Simulation summary

PET-OMAD-S (machine-learned potential) predicts that wurtzite BN (remark: without LO-TO splitting) has a highest Γ-point phonon frequency of 1130 cm^-1. Experimentally, BN (hexagonal, P63/mmc) has a highest zone-centre phonon of 1370 cm⁻¹ (Lorentz oscillator parameters from literature infrared data).

PET-OMAD-S (machine-learned potential) gives MgZnSi₂O₆ (R3) (remark: without LO-TO splitting) a highest Γ-point phonon frequency of 770 cm^-1.

PBEsol gives L21 Ni₂MnGa (remark: without LO-TO splitting) a highest Γ-point phonon frequency of 260 cm^-1.

r2SCAN predicts that Ta₇NbC₂N₂ (Pm) has a d_min(C–first shell) of 2.180 Å and a distance from C to its farthest first-shell neighbor of 2.186 Å.

PBEsol gives Hf₂TiC₂O (I4/mmm) (fixed Hf₂TiN₂O cell) a density of states within about 0.2 eV of the Fermi energy of 0.305 states/eV per atom.

RPBE predicts that Nb₂MoN₃ (P-6m2) has a calculated bandgap of 0.00 eV.

PBE gives Al₃N₂As (P3m1) a cell volume per atom of 13.9 Å³/atom.

optB88-vdW gives γ-Nb₅Si₃ (at 4 GPa) a density of states within about 0.4 eV of the Fermi energy of 0.696 states/eV per atom.

MACE-MPA-0 (machine-learned potential) predicts that PdCo₂Si₆ (P-3m1) (remark: without LO-TO splitting) has a highest Γ-point phonon frequency of 369 cm^-1.

PBE gives Te (Pm-3m) (under biaxial strain of -3.6% in the (001) plane) a mean in-plane normal stress in the tension-positive convention of -3.896 GPa.

PBE gives HfTiVN₃ (P-3m1) (ordered P-3m1 structure with 33% unlike-atom pairs) (remark: doubtful: it includes the strain energy of another functional's geometry) a total energy with respect to the P3m1-ordered phase of -1.630 meV/atom.

HSE06@PBE gives ordered Ge₀.₅Si₂.₅N₄ (Pm) (under biaxial strain of -3.6% in the (001) plane) a calculated direct gap Eg,dir of 5.673 eV.

PBE gives Ag₂InGaS₄ (I-4) (-2.4% uniaxial deformation along [001]) a strain averaged over the two transverse directions of 0.976 %.

PBE gives ordered MgS₀.₈₇₅Se₀.₁₂₅ (P3m1) (under uniaxial strain of +1% in the [1-100] direction, other dimensions fixed) a total energy per atom referenced to zero strain of 0.609 meV/atom and a stress along the uniaxial loading direction (positive for tension) of 0.844 GPa.

r2SCAN+rVV10 gives Na₃SbO₄ (P-43n) a hole effective mass mh* harmonically averaged over directions of 3.083 m_0.

CHGNet 0.3.0 (machine-learned potential) predicts that BaCaMn₂O₆ (P4/mmm) (remark: not the ground state) has a bulk elastic modulus of 106 GPa.

PBEsol gives Nb₄N₃ (I4/mmm) (fixed W₄N₃ cell) a density of states within about 0.2 eV of the Fermi energy of 0.371 states/eV per atom.

PBEsol predicts that Cd2STe (R3m) has a cell volume per atom of 29.3 Å³/atom.

LDA gives ZrPtS₄ (P2/m) (under uniaxial strain of +3% in the [010] direction, other dimensions fixed) an average electron effective mass of 0.47 m_0.

PET-OMAD-S (machine-learned potential) predicts that NbN (I41md) (remark: without LO-TO splitting) has a highest Γ-point phonon frequency of 531 cm^-1.

PBE gives KScZr₂O₆ (P4/mmm) (remark: without LO-TO splitting) a highest Γ-point phonon frequency of 807 cm^-1.

PBEsol gives Sr₂HgCrS₄ (P4/mmm) ([001]–[100] shear strain: +4.5%) (remark: doubtful) an average electron effective mass of 0.53 m_0.

PBE predicts that SnGeSi₂O₈ (C2) (under biaxial strain of +1% in the (010) plane) has a total energy per atom referenced to zero strain of 0.097 meV/atom and a mean in-plane normal stress in the tension-positive convention of 0.381 GPa.

PBE predicts that a freestanding sheet of In₃Se₂S has an average electron effective mass of 0.20 m_0.